DFT results

| compound | symmetry | theory | result | expt. |
|---|---|---|---|---|
| InCo2Ta2 | P4/mbm, #127 | r²SCAN | mean Co spin moment together with the spin it induces in its surroundings 0.75 μB | - |
| GaAu6Mg5 | Immm, #71 | r²SCAN | (ρλ)_max (worst transport axis) 13.1 ×10⁻¹⁶ Ω m² | - |
| Pb2CuNpO6 | C2/m | r2SCAN shifted to the HSE06 gap | refractive index at 589 nm normal to the bc plane 2.46; refractive index at 589 nm for light polarized along b 2.49; index of refraction for c-polarized light (589 nm) 2.53 | - |
| Au2YSr2 | P4/mbm, #127 | r²SCAN | density of states at the Fermi energy 0.65 per eV per atom | - |
| Hf2CoSrN4 | Cmcm, #63 | r²SCAN | energy offset ΔE to the next same-spin valence band 0.00 eV | - |
| calcium sulfate | I41/amd, #141 | r²SCAN | band gap pressure coefficient 82.0 meV/GPa; calculated hydrostatic deformation potential of the gap (dE_g/dlnV) -6.38 eV; calculated hydrostatic deformation potential of the lowest direct gap (dE/d ln V) -6.38 eV; bulk modulus under hydrostatic loading 77.8 GPa | CaSO4 (anhydrite, Cmcm): bulk modulus 54.9 GPa (298 K, adiabatic, Voigt-Reuss-Hill average) |
| GaPt2Sc2 | C2/c, #15 | r²SCAN | Fermi-level density of states g(EF) in the presence of SOC 0.55 per eV per atom | - |
| PbCa2Se3 | Immm, #71 | r2SCAN+rVV10 | electron effective mass me* along the b direction 0.086 mₑ; electron effective mass along [100] 1.0 mₑ; electron effective mass along c 1.1 mₑ | - |
| Al2IrFe | I4/mmm, #139 | r²SCAN | elastic stiffness C11 303 GPa; elastic stiffness C12 154 GPa; elastic stiffness C13 124 GPa; elastic stiffness C33 389 GPa; elastic stiffness C44 138 GPa; elastic stiffness C66 149 GPa | - |
| SrBa4F10 | I4/m, #87 | r²SCAN | B/G 2.36; speed of longitudinal sound waves 4.54 km s⁻¹; speed of sound (transverse waves) 2.36 km s⁻¹; average sound velocity 2.64 km s⁻¹; Debye temperature 295 K; κ_min 0.72 W/mK | - |
| RhInSr3O6 | R-3c, #167 | r2SCAN shifted to the HSE06 gap | static refractive index n(0) 2.07; ε∞ 4.30; index of refraction n for 589 nm light 2.13; Δn(λ → ∞) 0.137; birefringence Δn at 589 nm 0.158; Abbe number 26 | - |
| HfSrSi2O7 | P21/c, #14 | r²SCAN | m*h,∥c 2.3 mₑ; effective mass of holes in the b direction 4.9 mₑ | - |
| AlCuCaSi2 | I-4m2, #119 | r²SCAN | ratio of absorption cross-section to particle volume for a small sphere suspended in water at wavelengths of 400 to 700 nm 9.3 μm²/μm³; ratio of absorption cross-section to particle volume for a small sphere suspended in water at wavelengths of 700 to 1350 nm 5.9 μm²/μm³ | - |
| CoBaGe | C2/m, #12 | r²SCAN | intraband plasma frequency 1.41 eV; root-mean-square Fermi velocity 2.34 ×10⁵ m/s; λ × ρ0 63.3 ×10⁻¹⁶ Ω m²; lowest Drude plasma frequency 0.65 eV; Drude plasma energy (maximum over directions) 2.05 eV; product of resistivity and electron mean free path along the most favourable axis 31.4 ×10⁻¹⁶ Ω m² | - |
| Ru6Sc5Sb | Immm, #71 | r²SCAN | ratio of absorption cross-section to particle volume for a small sphere suspended in water at wavelengths of 400 to 700 nm 12 μm²/μm³; ratio of absorption cross-section to particle volume for a small sphere suspended in water at wavelengths of 700 to 1350 nm 8.9 μm²/μm³ | - |
| Co2Ni5 | C2/c | r²SCAN | calculated Eg 0.00 eV | - |
| Sn2PtCa2 | C2/m, #12 | r²SCAN | intraband plasma frequency 3.32 eV; root-mean-square Fermi velocity 5.60 ×10⁵ m/s; λ × ρ0 27.0 ×10⁻¹⁶ Ω m²; lowest Drude plasma frequency 2.03 eV; Drude plasma energy (maximum over directions) 4.47 eV; product of resistivity and electron mean free path along the most favourable axis 15.4 ×10⁻¹⁶ Ω m² | - |
| HgCs2Cl | Cmcm, #63 | r2SCAN+rVV10 | minimum Hg–Hg interatomic distance 2.98 Å; closest Cs–Cl contact distance 3.40 Å | - |
| YLaPTe | R3m, #160 | r2SCAN+rVV10 | occupation n_5s per Te atom 1.6; centre of gravity of the occupied Te 5s states with respect to the Fermi energy -11.67 eV; occupation n_5p per Te atom 4.5; centre of gravity of the occupied Te 5p states with respect to the Fermi energy -3.26 eV | - |
| Zn2Au2Sc | I4/mmm, #139 | r²SCAN | Fermi-level density of states g(EF) in the presence of SOC 0.36 per eV per atom | - |
| ZrHf2As | Cmcm, #63 | r²SCAN | real part of the dielectric function at 633 nm 2.8; Im(ε) at 633 nm 25 | - |
| C8H8CuN4NaO2Se4 | P21/c, #14 | r2SCAN+rVV10 | average Bader charge of Se -0.04 e | - |
| Fr4KLiGa2F12 | R-3m | r²SCAN | occupation n_2p per F atom 5.7; centroid of the occupied F 2p PDOS (E_VBM = 0) -0.96 eV | - |
| Na8As2S | C2/m | r²SCAN | occupation n_4s per As atom 1.8; centroid of the occupied As 4s PDOS (E_VBM = 0) -9.04 eV; occupation n_4p per As atom 4.8; centroid of the occupied As 4p PDOS (E_VBM = 0) -0.86 eV; occupation n_3p per S atom 5.4; centroid of the occupied S 3p PDOS (E_VBM = 0) -2.56 eV | - |
| Nb5Se2S2 | C2/m, #12 | r²SCAN | bulk elastic modulus 130 GPa | - |
| Co(IO3)2·4H2O | P21/c, #14 | r2SCAN+rVV10 | cell volume per atom 10.3 Å^3/atom | volume 10.94 Å³/atom (diffraction) |
| IrBa2Si | P-3m1, #164 | r²SCAN | L* (CIELAB colour) 72; CIELAB a* 0.00; b* 4; C* value in CIELAB color space 4 | - |
| Y8C3NSe4 | R-3m, #166 | r²SCAN | bulk elastic modulus 107 GPa | - |
| Ca4PdPt2Ag | R-3m | r²SCAN | average Bader charge of Ca 1.35 e; average Bader charge of Pd -1.20 e; average Bader charge of Pt -1.71 e; average Bader charge of Ag -0.80 e | - |
| RhMg4La | Pmma, #51 | r²SCAN | modulus of elasticity in shear 22.3 GPa; modulus of elasticity 57.9 GPa; Poisson coefficient 0.30; density 4.02 g/cm³; bulk modulus under hydrostatic loading 47.5 GPa; AU 3.1 | - |
| KBBF | R-3c, #167 | r²SCAN | electron DOS mass mde 0.59 mₑ; effective conduction band density of states (300 K) 1.1e+19 per cm³; gap to the next-higher conduction band 1.01 eV; valence-band hole effective mass 3.3 mₑ; m*_DOS,h 6.4 mₑ; hole effective density of states (Nv) at 300 K 4.1e+20 per cm³ | - |
| PtAu3 | C2/m | r²SCAN | interband ε2 at 0.5 eV 23; interband ε2 at 0.75 eV 19; interband ε2 at 1 eV 26; interband ε2 at 1.25 eV 24; interband ε2 at 1.5 eV 20; interband ε2 at 2 eV 15 | - |